BaCd4S5 (P-4m2) / r²SCAN+rVV10 / shear modulus: 18 GPa / Young's modulus: 49 GPa
trigonal Nb2LiO4 (P-3m1) / r2SCAN / shear modulus: 49 GPa / Young's modulus: 125 GPa
Li2O (Fm-3m) / r2SCAN / shear modulus: 76 GPa / Young's modulus: 177 GPa; vs measured: Young's modulus = 140 GPa (ceramic)
trigonal BeScAsS (P3m1) / r²SCAN+rVV10 / shear modulus: 59 GPa / Young's modulus: 145 GPa
tetragonal GaOs4Si3 (P4/mmm) / PBEsol / shear modulus: 116 GPa / Young's modulus: 307 GPa
GaAl2C (R-3m) / r2SCAN / shear modulus: 59 GPa / Young's modulus: 151 GPa
tetragonal BeAu2 (I4/mmm) / r2SCAN / shear modulus: 30 GPa / Young's modulus: 85 GPa
rhombohedral In2S3 (R-3c) / r²SCAN+rVV10 / shear modulus: 28 GPa / Young's modulus: 76 GPa
cubic RuFeTiSi (F-43m) / r2SCAN / shear modulus: 148 GPa / Young's modulus: 373 GPa
triclinic VGaO3 (P-1) / r²SCAN+U / shear modulus: 70 GPa / Young's modulus: 185 GPa
Li2ZnTiO4 (I-42m) / r²SCAN+U / shear modulus: 42 GPa / Young's modulus: 109 GPa
fluorite-type CuAl2 (Fm-3m) / PBEsol / shear modulus: 60 GPa / Young's modulus: 152 GPa; vs measured: CuAl2 (I4/mcm): shear modulus = 41.4 GPa (4.2 K, ultrasonic pulse-echo); CuAl2 (theta phase, I4/mcm): Young's modulus = 109.9 GPa (4.2 K, pulse-echo-overlap ultrasound)
hexagonal Al12RaO19 (P63mc) / r2SCAN / shear modulus: 126 GPa / Young's modulus: 314 GPa
tetragonal Ni2LiP2 (I4/mmm) / r2SCAN / shear modulus: 48 GPa / Young's modulus: 129 GPa
orthorhombic YGe4 (Cmmm) / r2SCAN / shear modulus: 49 GPa / Young's modulus: 123 GPa
rhombohedral TaTi4N5 (R3m) / r2SCAN / shear modulus: 208 GPa / Young's modulus: 509 GPa
Mg3HgS4 (P-4m2) / r2SCAN / shear modulus: 19 GPa / Young's modulus: 51 GPa
orthorhombic GaCdCs3O4 (P212121) / r2SCAN / shear modulus: 13 GPa / Young's modulus: 35 GPa
tetragonal GaIn6 (P4/mmm) / r2SCAN / shear modulus: 4 GPa / Young's modulus: 11 GPa
tetragonal AlCo3O6 (I41/amd) / r2SCAN / shear modulus: 98 GPa / Young's modulus: 253 GPa
orthorhombic InCsI2 (Pnma) / r²SCAN+rVV10 / shear modulus: 7 GPa / Young's modulus: 17 GPa
cubic WTi3 (Fm-3m) / r2SCAN / shear modulus: 17 GPa / Young's modulus: 49 GPa
rhombohedral Mg5SiO4 (R-3m) / r2SCAN / shear modulus: 103 GPa / Young's modulus: 247 GPa
monoclinic CrNiO2 (P21/m) / r2SCAN / shear modulus: 67 GPa / Young's modulus: 178 GPa
Zr2CI2 (P-3m1) / r²SCAN+D4 / shear modulus: 30 GPa / Young's modulus: 75 GPa
tetragonal FeO2 (P42/mnm) / r²SCAN+U / shear modulus: 68 GPa / Young's modulus: 177 GPa
hexagonal Ga5Y3Si (P-62m) / r2SCAN / shear modulus: 66 GPa / Young's modulus: 158 GPa
rhombohedral SnBiTe3 (R-3) / r²SCAN+rVV10 / shear modulus: 13 GPa / Young's modulus: 34 GPa
Zr3In (Pm-3m) / r²SCAN+rVV10 / shear modulus: 57 GPa / Young's modulus: 144 GPa
RuNbN (P4/nmm) / r2SCAN / shear modulus: 155 GPa / Young's modulus: 397 GPa
tetragonal Rh2ScTmTe2 (P-4m2) / r²SCAN+rVV10 / shear modulus: 53 GPa / Young's modulus: 139 GPa
orthorhombic BaKP (Pnma) / r²SCAN+rVV10 / shear modulus: 13 GPa / Young's modulus: 34 GPa